First-principles data

At the DFT (PBE) level, CuNiIr2 (space group No. 187) shows a ΔH_f of 0.1 eV per atom.

According to DFT (PBEsol), CoFe2Pd (space group No. 156) (on the lattice of MnFe2Co) (remark: doubtful) has a c-axis unscreened plasma energy of 4.680 eV, a (ρλ)_avg over directions of 5.163 10⁻¹⁶ Ω m², an in-plane ρλ product of 4.349 10⁻¹⁶ Ω m² and a ρλ along the c-axis of 8.255 10⁻¹⁶ Ω m².

According to DFT (PBEsol), Th2AsO2I (space group No. 99) has a calculated bandgap of 0.2 eV.

Experimentally, Mo0.5W0.5Se2 (monolayer, P63/mmc) has an optical gap of 1.63 eV (monolayer, 12 K, photoluminescence). At the GW (G0W0@PBE) level, MoWSe4 (space group No. 187) (+1.2% biaxial strain in the (0001) plane) (remark: doubtful) shows a calculated bandgap of 1.2 eV.

As measured, BaTiO3 (Pm-3m) has a band gap of 3.41 eV (thermal gap from high-temperature equilibrium conductivity (above 600 C), conductivity minimum vs PO2). According to RPBE, cubic perovskite barium titanium oxide has a calculated bandgap of 1.8 eV.

At the AM05 level, CsCl-type nickel monoaluminide (remark: without LO-TO splitting) shows a highest Γ-point phonon frequency of 309 1/cm.

At the AM05+U level, SnHfS4 (space group No. 7) (on the lattice of HfTiS4) shows a calculated bandgap of 0.2 eV.

At the DFT (PBE) level, TlLiBr2 (space group No. 123) shows an average volume per atom of 28 Å³ per atom.